With MACE-MPA-0 (machine-learned potential), we obtain for hcp elemental iron (remark: not the ground state) an atomic volume of 10.1 Å³/atom. In the lab, Fe (Im-3m) shows a volume of 11.70 Å³/atom (8 K, diffraction).
Calculations on NbGa$_3$ (space group I4/mmm) (external pressure of 10 GPa) with GGA-PBEsol yield an atomic volume of 14.5 Å³/atom. Experiment gives NbGa3 (I4/mmm) at ambient pressure a volume of 15.69 Å³/atom (diffraction).
Calculations on La$_2$Y$_2$N$_3$F$_3$ (space group Pm) (uniaxially strained by -1.6% along [001]) with GGA-PBE yield an atomic volume of 17.2 Å³/atom.
With GGA-PBE, we obtain for VTa$_2$NbN$_4$ (space group P3m1) an atomic volume of 12.5 Å³/atom.
With PET-MAD-S 1.6 (machine-learned potential), we obtain for SnSb (space group P6/mmm) an atomic volume of 28.2 Å³/atom. Measurements on SnSb (Fm-3m) find a volume of 28.79 Å³/atom (diffraction).
Calculations on L12 TiZn$_3$ (space group Pm$\bar{3}$m) with SevenNet-l3i5 (machine-learned potential) yield an atomic volume of 15.1 Å³/atom. As measured, it has a volume of 15.20 Å³/atom (diffraction).
Calculations on HfSnS$_4$ (space group P3m1) with rev-vdW-DF2 yield an atomic volume of 22.7 Å³/atom.
Calculations on ordered Hf$_{0.5}$Ti$_{0.5}$N (space group C2/m) (+2.4% isotropic strain within the (001) plane) with MACE-MPA-0 (machine-learned potential) yield an atomic volume of 11.1 Å³/atom.
With MACE-MPA-0 (machine-learned potential), we obtain for SrBi (space group Cmcm) (remark: doubtful: it relaxed to a cell whose proportions differ from the given one's by over 8%) an atomic volume of 38.8 Å³/atom.
With MACE-MPA-0 (machine-learned potential), we obtain for EuZnS2 (space group R-3m) an atomic volume of 21.0 Å³/atom.
With AM05, we obtain for ZrWC$_2$ (space group R$\bar{3}$m) an atomic volume of 11.2 Å³/atom.
Calculations on Hf$_2$Ti$_2$VN$_5$ (space group C2/m) with r²SCAN yield an atomic volume of 10.3 Å³/atom.
With GGA-PBEsol, we obtain for NbTi$_3$Si$_4$ (space group Pmmm) an atomic volume of 14.5 Å³/atom.
Calculations on ordered Ba$_{0.5}$Ca$_{0.5}$HfO$_3$ (space group P4/mmm) with GGA-PBEsol yield an atomic volume of 13.9 Å³/atom.
Calculations on TeSO6 (space group R-3) (at 4.5 GPa) with PET-MAD-S 1.6 (machine-learned potential) yield an atomic volume of 9.2 Å³/atom.
With PET-MAD-S 1.6 (machine-learned potential), we obtain for hcp iridium (space group P6$_3$/mmc) (+2% isotropic strain within the (0001) plane) an atomic volume of 14.7 Å³/atom. In the lab, unstrained Ir (Fm-3m) shows a volume of 14.15 Å³/atom (diffraction).
With LAK, we obtain for AuCu3-type ScGa$_3$ an atomic volume of 17.7 Å³/atom. In experiments on it, the volume is 17.17 Å³/atom (diffraction).
With r²SCAN, we obtain for AlSnTe$_2$ (space group P4/mmm) an atomic volume of 28.9 Å³/atom.
With SevenNet-l3i5 (machine-learned potential), we obtain for Fe$_4$O$_3$F$_5$ (space group Amm2) (uniaxially strained by -0.75% along [010]) an atomic volume of 11.8 Å³/atom.
Calculations on SiPb (space group P6$_3$/mmc) with PET-OMAD-S (machine-learned potential) yield an atomic volume of 24.7 Å³/atom.
Calculations on ordered Mg$_{0.25}$Cd$_{0.375}$Zn$_{0.375}$O (space group P3m1) (uniaxially strained by -1.2% along [0001]) with LDA yield an atomic volume of 13.0 Å³/atom.
With MACE-MPA-0 (machine-learned potential), we obtain for La$_2$YAlO$_6$ (space group P$\bar{6}$m2) an atomic volume of 15.5 Å³/atom.
With PBE+D3(BJ), we obtain for bromide of Millon's base (space group R3m) an atomic volume of 24.1 Å³/atom.
With PBE+rVV10L, we obtain for cubic PbTiO3 (space group Pm-3m) (started as Pmmm) an atomic volume of 12.3 Å³/atom. Measurements on PbTiO3 (P4mm) find a volume of 12.68 Å³/atom (298 K, diffraction).